crystal  symmetry  case  theory  remark  result  expt.
Ag2CuAl2  R3m  (11-20) surface, 7.1 Å film  HSE  -  WF 4.22 eV  -
wurtzite-stannite MgCu2SiSe4  -  boron on the copper site, 1 out of 8  r²SCAN  -  substitution energy 3.37 eV  -
low-cristobalite AlPO4  C2221  (110) surface, 10.2 Å film  LAK  -  calculated E_gap 5.91 eV  bulk AlPO4 (phase not stated): optical gap 8.1 eV
LaRuIrP2  P4/nmm  (100) surface plane, thickness t = 6.3 Å  r²SCAN+SOC  doubtful: it includes the strain energy of another functional's geometry  surface energy per unit area 1.52 J/m2  -
calcium orthostannate  Pbam  silver on the calcium site, 1 out of 8  vdW-DF  -  net spin magnetization integrated over the cell 1 μ_B; highest spin magnetic moment among all atomic sites 0.376 μ_B  -
CuGeNO  Pmc21  -  GGA-PBEsol  doubtful  m_h* (harmonic average over directions) 1.167 m₀  -
Ca2MgAu4Ga3  P-4m2  -  DFT-LDA  -  D(E) averaged from about 0.4 eV below to about 0.4 eV above E_F 0.457 states/eV per atom  -
CsCl-type CoSi  Pm-3m  -  vdW-DF-C09  -  D(E) averaged from about 0.4 eV below to about 0.4 eV above E_F 0.751 states/eV per atom; degree of spin polarisation around E_F -25.77 %; highest spin magnetic moment among all atomic sites 0.393 μ_B  -
B2NP  P-4m2  (100) surface plane, thickness t = 7.2 Å  HISS  -  IP 5.71 eV  -
MgNi2Si2  I4/mmm  (100) surface, 5.7 Å film  r²SCAN  -  surface energy per unit area 1.51 J/m2  -
SrCuGaSi2  I-4m2  -  MACE-MPA-0 (machine-learned potential)  -  volume per atom 18.6 A^3/atom  -
ordered ZnS0.125Te0.875  R3m  neutral vacant tellurium site (site 6 of 7), 48-atom supercell  r²SCAN+D3(BJ)-ATM  doubtful: the cells may differ in a second way, such as a distortion that only some of them made, so their differences needn't come from the stated change  calculated largest eigenvalue gap in the neighborhood of the Fermi level 1.131 eV; calculated HOMO-LUMO gap 1.131 eV  -
In3GaS4Te2  Cm  Cl substituting for S (site 4 of 4), 1 in 12  PET-OMAD-S (machine-learned potential)  -  substitution energy -0.24 eV  -
PbCd2Se3  C2/c  (010) surface plane, thickness t = 12.3 Å  DFT-LDA  doubtful: it includes the strain energy of another functional's geometry  surface energy per unit area 0.52 J/m2  -
Ti12CuNi3  I4/mmm  -  GGA-PBEsol  -  volume per atom 14.8 A^3/atom  -
Sr2IrCoSi2  P-4m2  neutral vacant silicon site, relative to the pure elements, supercell of 24 atoms  PET-MAD-S 1.6 (machine-learned potential)  -  formation energy E_f 3.04 eV  -
CoTeBr  Pmmn  isolated sheet, 2 ML  PBEsol+SOC  -  calculated E_gap 0.00 eV  -
ScPd2Cu  P4/mmm  zinc on the palladium site, 1 out of 16  r²SCAN  -  unit-cell parameter a 4.002 Å; lattice constant c 3.755 Å; average nearest-neighbor distance at the 12-coordinate dopant site 2.770 Å; change in cell volume per atom 0.603 %  -
Sc2Rh3Ga  P-3m1  neutral Rh vacancy (next to 3 Ga and 5 Sc), 36-atom cell  r²SCAN+SOC  -  D(E) averaged from about 0.4 eV below to about 0.4 eV above E_F 0.332 states/eV per atom  -
Rb2NbCl4Br2  I4/mmm  -  r²SCAN  -  calculated E_gap 0.00 eV  -
ZrTiAg  P4/nmm  -  GGA-PBEsol  -  volume per atom 18.5 A^3/atom  -
lutetium orthovanadate  P2/c  (001) surface plane, thickness t = 5.1 Å  r²SCAN-L  -  calculated E_gap 3.01 eV  bulk LuVO4 (I41/amd): band gap 3.79 eV (normal-incidence reflectance maximum)
ordered Sr0.5Ca2.5V2O7  Amm2  -  HSE  -  calculated E_gap 0.00 eV  -
Zr2AuAg  I4/mmm  (100) surface plane, thickness t = 10.6 Å  HSE  -  calculated E_gap 0.00 eV  -
Sr3Sn12P2Se13  P1  far configuration  r²SCAN  doubtful: the reference from which the result counts may be unsound  pair association energy (negative favors association) -0.185 eV  -
Al2PAs  C222  Ge substituting for As (site 1 of 2), 1 in 12  r²SCAN  -  unit-cell parameter a 5.608 Å; lattice constant b 16.70 Å; lattice constant c 5.569 Å; average nearest-neighbor distance at the 4-coordinate dopant site 2.449 Å; change in cell volume per atom 0.248 %  -
Sr3Pd7In2  R-3m  barium on the strontium site (20-fold site), 1 out of 12  r²SCAN+SOC  doubtful: it includes the strain energy of another functional's geometry  substitution energy 0.18 eV  -
HfTaSSe3  P3m1  I substituting for S, 1 in 4  r²SCAN+D3(BJ)  -  substitution energy 0.10 eV  -
GaAl2As3  Pm  -  GGA-PBEsol  -  calculated largest eigenvalue gap in the neighborhood of the Fermi level 1.256 eV; calculated HOMO-LUMO gap 1.256 eV  -
BaAgInP2  C2/m  neutral vacant indium site, 30-atom supercell  GGA-PBEsol  doubtful  net spin magnetization integrated over the cell 0.219 μ_B; highest spin magnetic moment among all atomic sites 0.042 μ_B  -
SnGe3  R3m  (11-20) surface, 8.3 Å film, hydrogen-capped  r²SCAN  -  γ (relative to bulk and molecular H2) 0.329 J/m2  -
silver(II) fluoride  Pbcn  (010) surface plane, thickness t = 5.3 Å  HISS+SOC  -  calculated E_gap 0.57 eV  bulk AgF2 (alpha-AgF2, Pbca): band gap 2.2 eV (ceramic, spectroscopic ellipsometry)